Formula & Space group & Case & Method & Remark & Result & lab value \\
\hline
cubic perovskite rubidium magnesium chloride & - & ε$_{biax}$ = +1% in the (110) plane, all other strains zero & GGA-PBEsol & without LO-TO splitting & highest Γ-point phonon frequency 265 1/cm & - \\
AgMgAsO$_4$ & Cmcm & - & r2SCAN+D3(BJ)-ATM & - & electron band mass 0.34 m_e & - \\
Al$_2$LiNaTe$_4$ & I$\bar{4}$ & - & PET-OMAD-S+D3(BJ) (machine-learned potential) & - & volume per atom 30 Å³ per atom & - \\
GaZnScSi & Pmmm & - & MACE-MPA-0 (machine-learned potential) & - & E$_f$ -0.4 eV per atom & - \\
kesterite copper cadmium germanium sulfide & I$\bar{4}$ & - & r²SCAN & - & minimum optical phonon frequency ω$_{min}$ at the Γ point (imaginary modes negative) 67.39 1/cm & - \\
Zn$_2$TeS & Pmc2$_1$ & - & GGA-PBEsol & - & Tr(κ$_L$)/3 at 300 K 11.68 W m⁻¹ K⁻¹; average lattice thermal conductivity of the isotopically pure crystal at 300 K 12.41 W m⁻¹ K⁻¹ & - \\
CoMo$_3$ & Cmmm & - & LDA & - & volume per atom 14 Å³ per atom & - \\
rhombohedral perovskite potassium niobate & - & - & LDA & - & minimum optical phonon frequency ω$_{min}$ at the Γ point (imaginary modes negative) 162.1 1/cm & - \\
wolframite-type gallium tantalate & P2/c & -1% axial strain in the [100] direction & GGA-PBEsol & - & ΔE vs. the undeformed cell 0.629 meV atom⁻¹; uniaxial stress (tension positive) -1.862 GPa & - \\
AlScN$_2$ & R$\bar{3}$m & under biaxial strain of +3% in the (0001) plane & r2SCAN-L & - & volume per atom 10 Å³ per atom & - \\
AgCu$_3$Br$_4$Cl$_4$ & C2/m & - & rVV10 & - & net magnetic moment μ 0.2 μ_B/atom & - \\
ScAg$_4$ & I4/m & - & optPBE-vdW & - & volume per atom 18 Å³ per atom & volume = 17.58 Å³/atom (diffraction) \\
NbTl$_3$O$_4$ & Imm2 & at p = 2 GPa & r²SCAN & - & static dielectric constant ε$_0$ 16 & - \\
HgCa$_2$NSb & P4/mmm & - & HSE & - & calculated VBM–CBM gap 0.0 eV & - \\
CaBa & P6$_3$/mmc & - & WC & - & volume per atom 48 Å³ per atom & - \\
IrSrF$_6$ & R$\bar{3}$ & - & GGA-PBEsol & - & K$_0$ 4 GPa & - \\
Ga$_3$In$_5$P$_8$ & R3m & - & HSE & - & calculated VBM–CBM gap 1.4 eV & - \\
YSH & P6$_3$/mmc & - & PET-OMat-S (machine-learned potential) & - & volume per atom 15 Å³ per atom & - \\
Rb$_4$CsF$_5$ & C2/m & - & HLE17 & - & calculated VBM–CBM gap 7.7 eV & - \\
Bi4P2Se3 & P-3m1 & - & LDA & - & minimum optical phonon frequency ω$_{min}$ at the Γ point (imaginary modes negative) 26.45 1/cm & - \\
Ga$_5$ScN$_6$ & Cm & - & PET-OMAD-S (machine-learned potential) & - & volume per atom 12 Å³ per atom & - \\
SnLi$_2$K$_2$Te$_4$ & Fmm2 & ε$_{biax}$ = +3.6% in the (001) plane, all other strains zero & r2SCAN+D3(BJ)-ATM & - & mean electronic dielectric constant ε$_∞$ 5.423; long-wavelength index of refraction (isotropic average) 2.329 & - \\
Bi$_2$CaSrO$_6$ & R3 & ε$_{biax}$ = -2.25% in the (10$\bar{1}$0) plane, all other strains zero & GGA-PBEsol & - & minimum optical phonon frequency ω$_{min}$ at the Γ point (imaginary modes negative) 99.06 1/cm; mean electronic dielectric constant ε$_∞$ 5.141; long-wavelength index of refraction (isotropic average) 2.267 & - \\
GaLa$_3$O & Pm$\bar{3}$m & - & r²SCAN & - & density of states within about 0.2 eV of the Fermi energy 0.600 states/eV per atom; polarization-averaged intraband plasma energy 3.964 eV; (ρλ)_avg over directions 17.37 10⁻¹⁶ Ω m² & - \\